LiPtGa2 (space group Fm-3m) | DFT-PBEsol | atomic volume 14.2 Å^3/atom; vs experimental value: volume = 13.87 Å³/atom (diffraction)
Co2FeNi (space group Cmmm, No. 65), -1% biaxial strain in the (001) plane | DFT-PBE | atomic volume 11.0 Å^3/atom
AgGa2LiS4 (space group I-42m, No. 121), +1.2% biaxial strain in the (001) plane | DFT-PBEsol | atomic volume 20.3 Å^3/atom
InS (space group Fm-3m), at 1 GPa | DFT-PBE | atomic volume 22.6 Å^3/atom; vs experimental value: InS (Pnnm) at ambient pressure: volume = 23.29 Å³/atom (diffraction)
chalcopyrite CGSe, +2.4% biaxial strain in the (001) plane | DFT (r2SCAN) | atomic volume 22.2 Å^3/atom; vs experimental value: unstrained CuGaSe2 (I-42d): volume = 21.76 Å³/atom (293 K, diffraction)
NaAgH2O2 (space group Pm) | DFT-PBEsol | atomic volume 10.5 Å^3/atom
YSc4N5 (space group Immm), +0.8% biaxial strain in the (001) plane | DFT-PBEsol | atomic volume 12.0 Å^3/atom
N3Sc2Y (space group P-3m1, No. 164), +0.8% uniaxial strain along [1-100] | DFT-PBEsol | atomic volume 12.3 Å^3/atom
NdO6PbTaZn (space group F-43m, No. 216), at 15 GPa | MACE-MPA-0 (machine-learned potential) | atomic volume 12.2 Å^3/atom
ordered Sc0.5In0.5N (space group R-3m, No. 166), +1% biaxial strain in the (0001) plane | DFT-PBE | atomic volume 12.5 Å^3/atom
MoSi4Ti (space group F222, No. 22), +3% uniaxial strain along [001] | PET-OMat-S (machine-learned potential) | atomic volume 14.0 Å^3/atom
ordered Al0.75Ga0.25As (space group P-43m, No. 215) | DFT-PBEsol | atomic volume 22.8 Å^3/atom